## Ta2W3CN4 (space group P3m1)
LDA results
formation enthalpy: -1.11 eV/atom

## trigonal MgTlBiCl6 (space group P312), ε_biax = +2.4% in the (11-20) plane
PBEsol results
cell volume per atom: 31.0 Å³ per atom

## tetragonal Pd5GeP (space group P4/mmm)
optB88-vdW results
cell volume per atom: 15.3 Å³ per atom

## hexagonal Cu3P (space group P6322)
r2SCAN results
cell volume per atom: 13.9 Å³ per atom
experiment: Cu3P (P63cm): volume = 12.48 Å³/atom (diffraction)

## CsScS2 (space group P63/mmc), -4.5% uniaxial strain along [1-100], other dimensions held
LDA results
min. optical phonon freq. at Γ (imag. as negative): 56.74 cm^-1

## Zr2FeRh (space group P4/mmm)
PBEsol results
density of states within about 0.2 eV of the Fermi energy: 0.688 states/eV per atom
⟨v_F⟩: 4.025 10⁵ m/s
near-E_F spin polarization: 31.97 %
isotropic shear modulus μ (Hill approximation): 47.81 GPa
Hill-averaged Young's modulus: 131.1 GPa
single-crystal elastic constant C11: 240.9 GPa

## trigonal In5AlAs3P3 (space group P3m1)
LDA results
remark: doubtful: the gap is so narrow that the bands may be inverted
hole effective mass (harmonic mean over directions): 0.053 m_0

## cubic Na3SH (space group Pm-3m)
WC results
calculated energy band gap: 3.24 eV

## Ca6HfSe2S6 (space group Fm-3m)
MACE-MPA-0 (machine-learned potential) results
ΔE_mix vs. Fm-3m Ca6HfS8 and Fm-3m Ca6HfSe8: 6.555 meV per atom
VRH Poisson's ratio: 0.236
speed of sound (longitudinal, polycrystalline): 5.237 km s⁻¹
S-wave velocity of the polycrystalline material: 3.079 km s⁻¹
θ_D from elastic constants: 345.1 K

## GaHBr (space group C2/m)
PBEsol results
formation enthalpy: -0.36 eV/atom

## monoclinic Sb4Te4SeS (space group P2/m)
LDA results
min. optical phonon freq. at Γ (imag. as negative): 47.24 cm^-1

## Na2YKI5Br (space group P1)
PBEsol results
formation enthalpy: -1.59 eV/atom

## rhombohedral Ba2Mg3Ge (space group R-3m)
SevenNet-0 (machine-learned potential) results
remark: without LO-TO splitting
ω_max(Γ): 176 cm^-1

## TiGeO4 (space group I-4m2), -1% biaxial strain in the (001) plane
r2SCAN results
lattice parameter a: 3.671 angstrom
length of lattice vector c: 9.740 angstrom
crystal density: 4.667 g cm⁻³
average nearest-neighbour interatomic distance: 1.893 angstrom
shortest Ti–X distance (X in the first shell): 1.912 angstrom
largest Ti–ligand distance in the first coordination shell: 2.023 angstrom

## hexagonal Ti3C2Ge (space group P63/mmc), ε_biax = -1.6% in the (0001) plane
optB88-vdW results
density of states within about 0.4 eV of the Fermi energy: 0.331 states/eV per atom

## CsSbF6 (space group Fm-3m)
HSE06 results
formation enthalpy: -2.67 eV/atom